AgBeAs in P63/mmc / DFT (PBEsol) / computed band-gap energy: 0.00 eV
ReSTe, sheet, on the lattice of WSTe / WC / computed band-gap energy: 0.00 eV
Zn2SnSiO6 in R3 / PBE0@PBE / computed band-gap energy: 4.35 eV
Bi2MnFeO6 in R3, biaxial ε_∥ = -1.5%, (0001) plane / DFT (PBEsol) / computed band-gap energy: 0.00 eV
ordered Cd0.75Hg0.25Te in Pm / WC (remark: doubtful: the gap is so narrow that the bands may be crossed or inverted) / computed band-gap energy: 0.09 eV [experiment: Cd0.75Hg0.25Te (alloy, F-43m): optical gap 1.03 eV (film, electrodeposited, annealed at 300 C, optical absorption)]
ordered Ba0.5Sr0.5Hf0.5Ti0.5O3 in P4/nmm / r2SCAN0 / computed band-gap energy: 4.40 eV
MoFeIr2B2 in Pmn21, +1% biaxial strain in the (010) plane / DFT (PBEsol) / computed band-gap energy: 0.00 eV
B-tantalum pentoxide, biaxial ε_∥ = +0.75%, (010) plane / r2SCAN+rVV10 / computed band-gap energy: 3.51 eV [experiment: unstrained Ta2O5 (Amm2): band gap 4.0 eV (powder, diffuse reflectance)]